Simulation summary

Task: estimate the r²SCAN+D3(BJ) result for TiMo2Se6 (space group P3m1, #156) ((0001)-plane biaxial strain: -1.5%, cell clamped out of plane) (remark: without LO-TO splitting).
Answer: highest Γ-point phonon frequency 357 cm^-1

Q: What does DFT-PBEsol give for Nb4Pt (space group I4/m, #87)?
A: The ΔH_f is -0.27 eV per atom.

Q: What does DFT-r2SCAN give for SrLaPt2Zn2 (space group P-3m1, #164)?
A: The cell volume per atom is 23.1 Å³ per atom.

Q: What does r²SCAN+D3(BJ) give for CsKTiF6 (space group P312, #149) (remark: without LO-TO splitting)?
A: The highest Γ-point phonon frequency is 594 cm^-1.

Q: What does DFT-PBEsol give for Cs2PbCl2At2 (space group I4/mmm, #139) (+1% [110] uniaxial strain)?
A: The cell volume per atom is 43.9 Å³ per atom.

Task: estimate the DFT (LDA) result for KNaLiVSe4 (space group I-4).
Answer: cell volume per atom 25.1 Å³ per atom

Q: What does PET-OMat-S (machine-learned potential) give for Sr2Sn (space group Fm-3m)?
A: The ΔH_f is -0.60 eV per atom.

Q: What does QSGW give for scheelite-type CaMoO4 (space group I41/a, #88)?
A: The calculated energy gap is 6.41 eV.
Experimentally, it has a band gap of 3.79 eV (tetragonal scheelite, powder, UV-vis diffuse reflectance).

Q: What does DFT-HSE06 give for pyrite-type ZnSe2 (space group Pa-3) (remark: doubtful: it includes the strain energy of another functional's geometry)?
A: The ΔH_f is -0.44 eV per atom.

Task: estimate the DFT-PBEsol result for Cs2NaAuO (space group P4/mmm, #123).
Answer: average electron effective mass 0.27 m_e

Q: What does HISS give for Mn4Co3Ni (space group P4/mmm, #123)?
A: The net spin moment is 2.91 Bohr magnetons per atom.

Q: What does rVV10 give for Sr3Bi2O4Te2 (space group R-3m)?
A: The average electron effective mass is 0.48 m_e.

Task: estimate the DFT-HSE06 result for delta′-NbN (space group P63/mmc, #194) (-1.6% [0001] uniaxial strain) (remark: without LO-TO splitting).
Answer: highest Γ-point phonon frequency 710 cm^-1

Task: estimate the DFT-HSE06 result for Mg2Pb3S3Se2 (space group R-3m, #166) (-2% biaxial strain parallel to (10-10)).
Answer: cell volume per atom 23.5 Å³ per atom

Task: estimate the PET-MAD-S 1.6 (machine-learned potential) result for Föppl-structure LiO (+0.8% biaxial strain parallel to (10-10)).
Answer: E(ε) − E(0) 0.598 meV atom⁻¹ and mean biaxial stress (tension positive) 1.494 GPa

Q: What does r²SCAN+D3(BJ) give for IrTeI (space group P3m1)?
A: The lowest Γ-point phonon frequency excluding acoustic modes (imaginary reported as negative) is 116.4 cm^-1, the average κ_L at 300 K is 14.92 W/(m·K), the phonon thermal conductivity perpendicular to the c-axis at 300 K is 21.70 W/(m·K), the c-axis phonon thermal conductivity κ_ph at T = 300 K is 1.366 W/(m·K) and the isotropic average of the lattice thermal conductivity tensor at 300 K in the absence of isotopic disorder is 15.10 W/(m·K).

Q: What does DFT-PBEsol give for WVC2 (space group Amm2)?
A: The calculated energy gap is 0.00 eV.

Q: What does DFT-r2SCAN give for SrCa2NSb (space group P4/mmm, #123)?
A: The ΔH_f is -1.23 eV per atom.

Q: What does DFT-PBEsol give for Cs2PdSe2 (space group Immm, #71) (remark: doubtful)?
A: The direction-averaged optical dielectric constant is 6.692, the average κ_L at 300 K is 1.812 W/(m·K), the isotropic average of the lattice thermal conductivity tensor at 300 K in the absence of isotopic disorder is 1.823 W/(m·K) and the direction-averaged n(0) is 2.587.

Q: What does DFT (LDA) give for SiP (space group R-3m, #166) (pressure: 4.5 GPa)?
A: The cell volume per atom is 17.9 Å³ per atom.
As measured, SiP (Cmc21) at ambient pressure has a volume of 20.64 Å³/atom (293 K, diffraction).

Q: What does DFT-HSE06 give for Y2AuGe (space group Amm2) (on the lattice of Y2PdGe)?
A: The mean density of states in a window of roughly ±0.2 eV centred on E_F is 0.318 states/eV per atom and the Fermi-surface average of v_F is 4.755 10⁵ m/s.

Task: estimate the DFT-r2SCAN result for Sn3Si7 (space group I-4m2) (+3% uniaxial strain along [110], other dimensions held) (remark: doubtful: the average over energy may be far from the value at the Fermi level itself, and can even change the other way).
Answer: mean density of states in a window of roughly ±0.2 eV centred on E_F 0.118 states/eV per atom

Task: estimate the HSE06+D3 result for PH4Br (space group P4/nmm, #129).
Answer: cell volume per atom 13.1 Å³ per atom

Task: estimate the DFT-PBEsol result for TiAl2Si (space group I-4m2, #119) (fixed ZrAl2Si cell) (remark: doubtful).
Answer: Drude ħω_p (rms average over x, y and z) 2.199 eV, Drude plasma frequency for light polarized along c 1.679 eV, ⟨ρλ⟩ (orientational average) 34.77 10⁻¹⁶ Ω m² and ρλ along the c-axis 50.92 10⁻¹⁶ Ω m²